We ran PET-OMAD-S (machine-learned potential) on cubic LiGa3 (Pm-3m) (remark: without LO-TO splitting) and found that its highest optical phonon frequency at Γ is 329 cm-1.
When zinc-blende InP (F-43m) is calculated with DFT-PBEsol (remark: without LO-TO splitting), the highest optical phonon frequency at Γ is 296 cm-1. In the lab, it shows a highest zone-centre phonon of 308.2 cm⁻¹ (zincblende, 4.2 K, quoted from earlier work).
When trigonal Hf2TiSi3 (P-3m1) is calculated with DFT-r2SCAN (remark: without LO-TO splitting), the highest optical phonon frequency at Γ is 377 cm-1.
When Cs2PbCl6 (Fm-3m) (+1.2% biaxial strain in the (001) plane) is calculated with DFT-PBEsol (remark: without LO-TO splitting), the highest optical phonon frequency at Γ is 262 cm-1.
When wurtzite zinc sulfide (+1% biaxial strain in the (0001) plane) is calculated with DFT-PBEsol (remark: without LO-TO splitting), the highest optical phonon frequency at Γ is 335 cm-1. Measurements on unstrained ZnS (F-43m) find a highest zone-centre phonon of 277.5 cm⁻¹ (16 K, Raman scattering).
When trigonal MoVC (P3m1) is calculated with DFT-r2SCAN (remark: without LO-TO splitting), the highest optical phonon frequency at Γ is 660 cm-1.
We ran SevenNet-l3i5 (machine-learned potential) on sphalerite zinc telluride (remark: without LO-TO splitting) and found that its highest optical phonon frequency at Γ is 169 cm-1. Experiment gives it a highest zone-centre phonon of 177 cm⁻¹ (zinc blende, single crystal, 300 K, off-resonance Raman).
When zinc-blende BeSe (F-43m) is calculated with DFT (LDA) (remark: without LO-TO splitting), the highest optical phonon frequency at Γ is 520 cm-1. Measurements on BeSe (F-43m) find a highest zone-centre phonon of 501 cm⁻¹ (film, Raman scattering).
When hcp lutetium (at 4 GPa) is calculated with DFT-PBEsol (remark: without LO-TO splitting), the highest optical phonon frequency at Γ is 139 cm-1.
When δ′-niobium nitride (-1% biaxial strain in the (0001) plane) is calculated with PET-MAD-S 1.6 (machine-learned potential) (remark: without LO-TO splitting), the highest optical phonon frequency at Γ is 675 cm-1.
When cubic gallium antimonide (+1% biaxial strain in the (001) plane) is calculated with DFT-PBE (remark: without LO-TO splitting), the highest optical phonon frequency at Γ is 214 cm-1. Experiment gives GaSb (F-43m) a highest zone-centre phonon of 226 cm⁻¹ (by Raman scattering, on a bulk sample).
When rock-salt calcium oxide (Fm-3m) (at 16 GPa) is calculated with DFT-PBEsol (remark: without LO-TO splitting), the highest optical phonon frequency at Γ is 353 cm-1. Measurements on CaO (Fm-3m) at ambient pressure find a highest zone-centre phonon of 295 cm⁻¹ (infrared dielectric response).
When rock-salt TiC (Fm-3m) (at 3 GPa) is calculated with MACE-MPA-0 (machine-learned potential) (remark: without LO-TO splitting), the highest optical phonon frequency at Γ is 473 cm-1.
We ran DFT-PBEsol on trigonal GaBP2 (P3m1) (remark: without LO-TO splitting) and found that its highest optical phonon frequency at Γ is 708 cm-1.
When zinc-blende ZnSe (+1.5% biaxial strain in the (001) plane) is calculated with DFT-PBEsol (remark: without LO-TO splitting), the highest optical phonon frequency at Γ is 206 cm-1. Experiment gives unstrained ZnSe (zinc blende, F-43m) a highest zone-centre phonon of 205 cm⁻¹ (powder, 300 K, Raman scattering).
When CoAl3 (P4/mmm) is calculated with EAM (force field) (remark: without LO-TO splitting), the highest optical phonon frequency at Γ is 301 cm-1.
We ran DFT-PBEsol on zinc-blende BeS (F-43m) (+3% uniaxial strain along [111], other dimensions held) (remark: without LO-TO splitting) and found that its highest optical phonon frequency at Γ is 563 cm-1.
We ran DFT-PBEsol on trigonal Hf2VCN2 (P3m1) (remark: without LO-TO splitting) and found that its highest optical phonon frequency at Γ is 647 cm-1.
When trigonal Pt2CuAl (P3m1) is calculated with DFT-r2SCAN (remark: without LO-TO splitting), the highest optical phonon frequency at Γ is 371 cm-1.
When LiBaAs (P-6m2) is calculated with SevenNet-0 (machine-learned potential) (remark: without LO-TO splitting), the highest optical phonon frequency at Γ is 301 cm-1.
When tetragonal ordered Sn0.125Si0.875 (P-4m2) is calculated with PET-OMAD-S (machine-learned potential) (remark: without LO-TO splitting), the highest optical phonon frequency at Γ is 482 cm-1.
When tetragonal Rb2HgO2 (I4/mmm) is calculated with DFT-PBEsol (remark: without LO-TO splitting), the highest optical phonon frequency at Γ is 614 cm-1.
When cubic cadmium sulfide (F-43m) (at 1 GPa) is calculated with DFT-PBEsol (remark: without LO-TO splitting), the highest optical phonon frequency at Γ is 242 cm-1. In the lab, CdS (F-43m) shows a highest zone-centre phonon of 246 cm⁻¹ (film, 4.1 nm, 100 K, in situ resonant Raman).
We ran PET-OMat-S (machine-learned potential) on Mo3Al5 (P4/mmm) (remark: without LO-TO splitting) and found that its highest optical phonon frequency at Γ is 365 cm-1.
When epsilon-titanium hydride (I4/mmm) is calculated with DFT-r2SCAN (remark: without LO-TO splitting), the highest optical phonon frequency at Γ is 1412 cm-1.
We ran PET-MAD-S 1.6 (machine-learned potential) on GaAl2NSb2 (Cm) (remark: without LO-TO splitting) and found that its highest optical phonon frequency at Γ is 639 cm-1.
We ran DFT-PBEsol on rhombohedral KYO2 (R-3m) (remark: without LO-TO splitting) and found that its highest optical phonon frequency at Γ is 470 cm-1.
We ran DFT-PBEsol on famatinite-type In0.25Ga0.75P (remark: without LO-TO splitting) and found that its highest optical phonon frequency at Γ is 381 cm-1.
We ran PET-OMat-S (machine-learned potential) on tetragonal ordered Ga0.5Al0.5N (P4/mmm) (-3% uniaxial strain along [001]) (remark: without LO-TO splitting) and found that its highest optical phonon frequency at Γ is 705 cm-1.
When tetragonal NiCuAl2 (P4/mmm) is calculated with DFT-PBEsol (remark: without LO-TO splitting), the highest optical phonon frequency at Γ is 358 cm-1.
We ran DFT-PBEsol on beta-magnesium silicide (-0.5% biaxial strain in the (110) plane) (remark: without LO-TO splitting) and found that its highest optical phonon frequency at Γ is 290 cm-1. When unstrained Mg2Si (Fm-3m) is measured, the highest zone-centre phonon is 266.9 cm⁻¹ (300 K, infrared-active TO mode).
When hexagonal magnesium diboride (-0.8% biaxial strain in the (11-20) plane) is calculated with DFT-r2SCAN (remark: without LO-TO splitting), the highest optical phonon frequency at Γ is 717 cm-1.